Calculated properties

compound & symmetry & system & theory & remark & result & observed \\
\hline
GaAl2P3 & P3m1, no. 156 & +1.6% uniaxial deformation along [0001], cell otherwise fixed & MACE-MPA-0 (machine-learned potential) & - & lowest zone-center optical phonon frequency (negative if imaginary) 85.01 cm⁻¹ & - \\
Ti2V2C3 & R3m, no. 160 & - & PBEsol & - & formation energy from the elements -0.66 eV per atom & - \\
ScAuPd & P4/mmm, no. 123 & - & PET-OMAD-S (machine-learned potential) & - & volume 17.1 Å³ per atom & - \\
8H-SiC & P63mc, no. 186 & - & CAM-B3LYP & - & calculated band-gap energy 5.88 eV & band gap = 2.86 eV (8H, indirect, exciton gap) \\
Ta4Al2CN & P-31m & - & OFR2 & doubtful: it includes the strain energy of another functional's geometry & ΔE relative to the P-3m1 configuration 4.889 meV/atom & - \\
V4CuNi3 & Fmm2, no. 42 & -0.75% (001) biaxial strain & r2SCAN & - & volume 11.7 Å³ per atom & - \\
TiIn7 & Fm-3m, no. 225 & - & HSE06 & - & volume 23.7 Å³ per atom & - \\
CsInCdCl6 & P312, no. 149 & cell parameters taken from CsGaCdCl6 & evGW0@r2SCAN & - & calculated minimum direct band gap 6.803 eV & - \\
CoNi4Pd3 & Cmmm & - & EAM (force field) & - & lowest zone-center optical phonon frequency (negative if imaginary) 85.86 cm⁻¹ & - \\
Rh3Co4Ag & Pmm2, no. 25 & - & SevenNet-0 (machine-learned potential) & - & bulk elastic modulus 172 GPa & - \\
Ge2H12B2N2 & P21/c & - & HISS & - & electron effective mass 0.69 mₑ & - \\
AlIn3Br12 & C2, no. 5 & +2.4% (100) biaxial strain & HSE06+D3 & - & length of lattice vector a 13.16 Å; lattice constant b 11.87 Å; unit-cell parameter c 6.845 Å; calculated density 4.199 g cm⁻³; nearest-neighbor distance averaged over all atoms 2.619 Å; minimum first-shell distance around In 2.688 Å & - \\
PbBi2O6 & P-31m, no. 162 & - & HSE06 & - & calculated density 8.287 g cm⁻³; nearest-neighbor distance averaged over all atoms 2.157 Å; length of lattice vector a 5.580 Å; unit-cell parameter c 5.358 Å; ⟨d_NN⟩ (Bi site, 6-fold coordination) 2.104 Å & - \\
TiCo3CuAl & Amm2, no. 38 & - & EAM (force field) & - & lowest zone-center optical phonon frequency (negative if imaginary) -32.35 cm⁻¹ & - \\
PdTeO3 & P21/m, no. 11 & -1% (001) biaxial strain & GW (G0W0 from r2SCAN) & - & absorption edge at α = 10 μm⁻¹ 2.961 eV; power reflection coefficient at 589 nm 19.07 %; n(589 nm) 2.550; k (589 nm) 0.029; n(193 nm) 2.184; k (193 nm) 1.177 & - \\
Zr2Au4Zn3 & C2/m, no. 12 & - & HSE06 & - & volume 17.7 Å³ per atom & - \\
FeN & I4/mmm & - & PET-OMat-S (machine-learned potential) & - & formation energy from the elements 0.16 eV per atom & - \\
TiAu8 & I4/mmm, no. 139 & - & r2SCAN & - & volume 17.4 Å³ per atom & - \\
NaLiZrF6 & P312, no. 149 & - & PBEsol & doubtful & directionally averaged hole effective mass (harmonic mean) 6.849 mₑ & - \\
rock-salt GaN & Fm-3m, no. 225 & +0.75% (110) biaxial strain & LDA & - & volume 9.3 Å³ per atom & unstrained GaN (P63mc): volume = 11.52 Å³/atom (diffraction) \\
Nb3Co2Al3 & P-62m, no. 189 & - & r2SCAN+rVV10 & - & volume 15.3 Å³ per atom & - \\
CoPSe & P21/c, no. 14 & P = 12 GPa & HSE06 & - & longest P bond length in the first coordination shell 2.270 Å; volumetric strain -6.985 % & - \\
Ti2IrAl3 & Cmmm & - & r2SCAN & - & density of states within about 0.2 eV of the Fermi energy 0.612 states/eV per atom & - \\
Ca2LuCo7P3 & I-4m2, no. 119 & - & PBEsol+DMFT & - & maximum PM-phase persistent d-shell moment 0.812 Bohr magnetons; largest instantaneous d-shell magnetic moment 1.548 Bohr magnetons; quasiparticle mass enhancement 1.875 & - \\